First-principles data

With r²SCAN, we obtain for Cs2V2O5 (C2/m) a bulk modulus of 53 GPa. Calculations on Ni2PtCl6 (P-3m1) with r²SCAN yield a density of 4.45 g/cm³ and a cohesive energy of 3.31 eV/atom. With GW (G0W0@r2SCAN), we obtain for CsAlTiO4 (F-43m) (start: r²SCAN) a computed band gap of 6.9 eV. Calculations on Li6Ba10W5O28 (I-4) with HSE06 yield a computed least direct gap of 4.26 eV, a computed band gap with spin-orbit coupling of 4.22 eV, a density of 6.52 g/cm³ and an energy above competing phases of 45 meV/atom. With r²SCAN, we obtain for CrSb (P4/nmm) a density of 6.85 g/cm³, an energy above competing phases of 169 meV/atom, a cohesive energy of 2.99 eV/atom and a states at Fermi level of 0.38 per eV per atom. In the lab, CrSb (hexagonal, P63/mmc) shows a density of 7.11 g/cm³ (298 K). Calculations on vanadium(II) bromide (Pnn2) (transition: Néel) with PBE force theorem yield a Curie-Weiss temperature by the force theorem of -285 K, a magnon bandwidth by the force theorem of 119 meV and a magnon speed by the force theorem of 25.6 km/s. In experiments on VBr2 (P-3m1), the Curie-Weiss temperature is -335 K. With r2SCAN+rVV10, we obtain for ordered Sn0.25Si0.75S2 (P-4) a density of 2.75 g/cm³, an energy above competing phases of 31 meV/atom and a cohesive energy of 4.21 eV/atom. With r²SCAN, we obtain for NaSbTe2 (P6_3mc) a net moment of 0.0 μB/atom. With r²SCAN, we obtain for Ag4Ta3SbO12 (R-3) an energy of formation of -1.9 eV/atom. Calculations on LiAlO2 (I-42d) with PBEsol, at 300 K with vibrations yield a volume at 300 K with vibrations by PBEsol of 10.31 Å³ per atom. In the lab, LiAlO2 (P41212) shows a volume of 10.52 Å³/atom (diffraction). Calculations on vanadium diiodide (Pbcn) with HSE06 yield a computed band gap of 3.1 eV. Calculations on Li2Ba2BeSi5O14 (Cc) with r²SCAN yield an energy of formation of -3.0 eV/atom. With r²SCAN, we obtain for Ni2MnGa (I4/mmm) a shear modulus of 69 GPa and a Young's modulus of 183 GPa. With r2SCAN+U+rVV10, we obtain for MoCl5 (Pnna) a density of 3.06 g/cm³ and an energy above competing phases of 19 meV/atom. In the lab, MoCl5 (C2/m) shows a density of 2.928 g/cm³ (given as specific gravity). Calculations on Co2Rh2Pt (P41212) with r²SCAN yield a volume of 13 Å³/atom. With PBEsol, we obtain for ThRuP (P6_3/mmc) a net moment of 0.0 μB/atom. With r²SCAN, we obtain for W8Os2C7 (R-3m) an energy of formation of -0.1 eV/atom. Calculations on BaAgSb (P6_3/mmc) with HSE06 yield a net moment of 0.0 μB/atom. With r2SCAN+U, we obtain for Rb2CuScF6 (I4/mmm) (non-spin-polarized) a volume of 15 Å³/atom. With HSEsol, we obtain for silver(I) selenide (P2_12_12_1) an energy of formation of -0.1 eV/atom. As measured, it has a formation enthalpy of -42.72 kJ/mol, or -0.1476 eV/atom (powder, 298.15 K, EMF of solid-state galvanic cells). With PBE, we obtain for MgSn2 (Immm) a net moment of 0.0 μB/atom. Calculations on Li6SiS4I2 (P1) with r²SCAN yield a volume of 22 Å³/atom. Calculations on Be11C4N2 (Amm2) with HSE06 yield a computed band gap of 1.8 eV. Calculations on CsKNiAs2 (Pmma) with r²SCAN yield an energy of formation of -0.5 eV/atom. With PBE0, we obtain for RbTcF4 (C2/c) an energy of formation of -2.5 eV/atom. With r2SCAN+U, we obtain for MnCrO2(OH)2 (Cc) a volume of 8 Å³/atom. With r²SCAN, we obtain for Mo2CoBe3 (P6_3/mmc) a net moment of 0.0 μB/atom. Calculations on UTa4N4 (I4/m) with r²SCAN yield a net moment of 0.0 μB/atom. Calculations on Ba2LaMoO6 (C2/m) with r2SCAN+U yield a net moment of 0.0 μB/atom. Calculations on potassium hexachlorohafnate (P2_1/c) with an optimally tuned hybrid (PBE-based, with a spin-orbit correction) yield a computed excess of the least direct gap over the band gap, by the optimally tuned hybrid of 0.01 eV. Calculations on Si2O3F2 (P321) with PBE yield a net moment of 0.0 μB/atom. With r²SCAN, we obtain for Ti2Mn3Pt5Sb5 (Imm2) an energy of formation of -0.7 eV/atom.